First-principles data

We ran MACE-MPA-0 (machine-learned potential) on Mo2ReTaP4 [Pmm2] and found that its incompressibility is 261 GPa. When In3NP2 [P3m1] is calculated with PBEsol, the incompressibility is 77 GPa. We ran PBE on N-melilite (Y2Si3N4O3) and found that its incompressibility is 155 GPa. When unstrained TiN (cubic, Fm-3m) is measured, the bulk modulus is 325 GPa. When TiN [Fm-3m] (on the lattice of HfN) is calculated with SevenNet-0 (machine-learned potential), the incompressibility is 101 GPa. In experiments on InN (rocksalt, Fm-3m) at ambient pressure, the bulk modulus is 170 GPa. We ran PBEsol on rocksalt InN (at 3 GPa) and found that its incompressibility is 185 GPa. We ran PBEsol on TiNi2Al [Fm-3m] and found that its incompressibility is 181 GPa. We ran PBE on L12 FeNi3 and found that its incompressibility is 199 GPa. When SnGe [F-43m] is calculated with SevenNet-l3i5 (machine-learned potential), the incompressibility is 55 GPa. Experimentally, GaP (cubic, F-43m) has a bulk modulus of 89 GPa. We ran GFN1-xTB (tight binding) on GaP [R-3m] and found that its incompressibility is 60 GPa. We ran PBEsol on SnSiC2 [R3m] and found that its incompressibility is 169 GPa. We ran MACE-MPA-0 (machine-learned potential) on WMoN2 [Cc] (remark: doubtful) and found that its incompressibility is 449 GPa. When Hg5S4Se [I-4m2] is calculated with PBEsol, the incompressibility is 58 GPa. When NbTa3N4O4 [Cm] is calculated with MACE-MPA-0 (machine-learned potential), the incompressibility is 193 GPa. We ran PBEsol on In4PAs3 [Pmm2] and found that its incompressibility is 58 GPa. When NbN (hexagonal epsilon, P63/mmc) is measured, the bulk modulus is 373 GPa (ceramic, 300 K, ultrasonic measurements). We ran PBE on delta′-NbN and found that its incompressibility is 316 GPa. When AlGaP2 [P3m1] (on the lattice of GaAlAs2) is calculated with PET-MAD-S 1.6 (machine-learned potential), the incompressibility is 51 GPa. Experimentally, Rh (Fm-3m) has a bulk modulus of 269 GPa. We ran GFN1-xTB (tight binding) on Rh [Fm-3m] and found that its incompressibility is 194 GPa. We ran Stillinger-Weber (force field) on ZnCd6SeTe6 [Cm] and found that its incompressibility is 45 GPa. We ran PET-OMAD-S+D3(BJ) (machine-learned potential) on Mo3WS6Se2 [Cm] and found that its incompressibility is 78 GPa. When vulcanite CuTe [Pmmn] is calculated with LDA, the incompressibility is 29 GPa. We ran PBE on InSbNAs [P3m1] and found that its incompressibility is 63 GPa. When Hf2N2S [P63/mmc] is calculated with PBEsol, the incompressibility is 180 GPa. We ran MACE-MPA-0 (machine-learned potential) on AlInGa2O6 [R3] and found that its incompressibility is 186 GPa. When ZrVSi2 [Pmn21] is calculated with PET-OMat-S (machine-learned potential), the incompressibility is 151 GPa. When CoIrSi2 [Pmn21] is calculated with MACE-MPA-0 (machine-learned potential) (remark: doubtful: it relaxed to a cell whose proportions differ from the given one's by over 8%), the incompressibility is 188 GPa. When Sb2Te3 (R-3m) is measured, the bulk modulus is 44.8 GPa (single crystal). When Sb2Te3 [R-3m] is calculated with PBE+D3(BJ), the incompressibility is 41 GPa. When ScCd [Pm-3m] (on the lattice of ScPt) is calculated with PBEsol, the incompressibility is 169 GPa. When PtSn2ZrSe8 [C2/m] is calculated with PET-OMAD-S (machine-learned potential), the incompressibility is 30 GPa. We ran PET-MAD-S 1.6 (machine-learned potential) on InSc2N3 [P-3m1] and found that its incompressibility is 194 GPa. In experiments on AlAs (F-43m), the bulk modulus is 77.2 GPa. When rock-salt AlAs [Fm-3m] is calculated with PBEsol, the incompressibility is 90 GPa. We ran PBE on Cd2SeTe [P-4m2] and found that its incompressibility is 40 GPa. When In2AsSb [P-4m2] is calculated with PBEsol, the incompressibility is 50 GPa.